{"formula": "NbNiSi", "sg": "F-43m", "xc": "DFT-LDA", "density of states within about 0.2 eV of the Fermi level [states/eV per atom]": 0.919, "mean Fermi velocity [10⁵ m/s]": 3.176, "shear modulus (Hill average) [GPa]": 83.02, "Young's modulus (Hill average) [GPa]": 219.9, "elastic constant C11 [GPa]": 314.2, "elastic constant C12 [GPa]": 155.8}
{"formula": "Ga3NPAs", "sg": "P3m1, no. 156", "xc": "DFT (PBE)", "density of states within about 0.2 eV of the Fermi level [states/eV per atom]": 0.087}
{"formula": "HNiS2", "sg": "Cmcm, no. 63", "case": "lattice fixed to that of HFeS2", "xc": "DFT-LDA", "density of states within about 0.2 eV of the Fermi level [states/eV per atom]": 0.384}
{"formula": "CoSi", "sg": "Fm-3m", "xc": "rSCAN", "density of states within about 0.2 eV of the Fermi level [states/eV per atom]": 0.646}
{"formula": "SrMn2As2", "sg": "P-3m1, no. 164", "case": "+2% (0001) biaxial strain", "xc": "LDA (VWN)", "remark": "not the ground state", "density of states within about 0.2 eV of the Fermi level [states/eV per atom]": 0.851, "spin polarisation near the Fermi level [%]": -19.78, "largest spin moment on one atom [μB]": 2.354, "lab value": "unstrained SrMn2As2 (trigonal CaAl2Si2-type, P-3m1): ordered moment 3.6 μB (for Mn, neutron diffraction)"}
{"formula": "Co2Si", "sg": "P63/mmc", "case": "at 10 GPa", "xc": "SCAN", "density of states within about 0.2 eV of the Fermi level [states/eV per atom]": 0.695}
{"formula": "VNbSe4", "sg": "Cmmm", "xc": "r2SCAN meta-GGA", "density of states within about 0.2 eV of the Fermi level [states/eV per atom]": 0.516, "spin polarisation near the Fermi level [%]": 55.94, "largest spin moment on one atom [μB]": 1.535}
{"formula": "WSiC2", "sg": "P3m1", "case": "+0.5% uniaxial strain along [11-20]", "xc": "r2SCAN meta-GGA", "density of states within about 0.2 eV of the Fermi level [states/eV per atom]": 0.342}
{"formula": "ordered Ta0.75Nb0.25C", "sg": "C2/m, no. 12", "case": "[010] axis strained uniaxially by -0.8%", "xc": "DFT-LDA", "density of states within about 0.2 eV of the Fermi level [states/eV per atom]": 0.343}
{"formula": "HfVS4", "case": "free-standing 2D crystal", "xc": "DFT-LDA", "density of states within about 0.2 eV of the Fermi level [states/eV per atom]": 0.576, "spin polarisation near the Fermi level [%]": 34.02, "largest spin moment on one atom [μB]": 0.636}
{"formula": "bcc elemental iron", "sg": "Im-3m, no. 229", "xc": "r2SCAN meta-GGA", "density of states within about 0.2 eV of the Fermi level [states/eV per atom]": 0.751, "mean Fermi velocity [10⁵ m/s]": 4.446, "spin polarisation near the Fermi level [%]": -67.66, "shear modulus (Hill average) [GPa]": 64.97, "Young's modulus (Hill average) [GPa]": 174.5, "elastic constant C11 [GPa]": 230.2, "lab value": "shear modulus 81.4 GPa (polycrystal, 293 K, soft), Young's modulus 210 GPa (99% Fe), C11 226 GPa (α, 298 K)"}
{"formula": "Ag2CuSn", "sg": "P3m1", "case": "at 5 GPa", "xc": "vdW-DF-C09", "density of states within about 0.2 eV of the Fermi level [states/eV per atom]": 0.288}